Calculated properties

With HSE06, we obtain for rock-salt NbC (+2.25% shear strain between [110] and [001]) a calculated energy gap of 0.00 eV. When unstrained NbC (Fm-3m) is measured, the band gap is 0 eV (a metal, no gap). Calculations on VCo in Pm-3m (+1.5% uniaxial strain along [111]) with HSE03 yield a calculated energy gap of 0.00 eV. Calculations on CoCl3 in #148 with LDA yield a calculated energy gap of 1.03 eV. Calculations on MgSb2O6 in P-31m with PBEsol yield a calculated energy gap of 2.16 eV. In the lab, MgSb2O6 (P42/mnm) shows an optical gap of 4.3 eV (powder, optical). Calculations on Li2HgSnSSe3 in #8 with PBEsol0 yield a calculated energy gap of 2.41 eV. With M06-SX, we obtain for Zn6SSe2Te3 in Pmm2 a calculated energy gap of 1.95 eV. Calculations on Sr2RuCuZn6 in C2/m with BEEF-vdW yield a calculated energy gap of 0.00 eV. With r2SCAN+D3(BJ), we obtain for La2NBr2 in #164 a calculated energy gap of 0.00 eV.